Simulation summary

Crystal; Space group; Functional; Remark; Theoretical E_gap [eV]; observed
HgTe2O5; Pbcn; HSE06; -; 3.13; -
Zn6GaHfSnO4N5; Cc; HSE06; -; 2.02; -
Cs2NiTe3; Cmcm; HSE06; -; 1.24; -
Dy11Y5O24; P1; HSE06; 4f levels left out; 5.53; -
beta-copper gallium oxide; -; HSE06; -; 1.42; band gap = 1.47 eV (powder, diffuse reflectance absorption edge)
strontium tin oxide SrSnO2; Pmmn; HSE06+D3; -; 1.78; -
CaPbZnGa2GeO8; Pc; HSE06; -; 4.88; -
vanadium dioxyfluoride (VO2F); P3_121; r2SCAN+U; -; 1.80; -
K2Na2TlHg2VSe6S2; P2; HSE06; -; 2.06; -
CaHf8Zr12Nb6N27; Fm-3m; r2SCAN; -; 0.00; -
SrGdScZrS6; Pmc2_1; HSE06; -; 1.02; -
zinc beryllium sulfide Zn2BeS3; Cc; HSE06; -; 4.17; -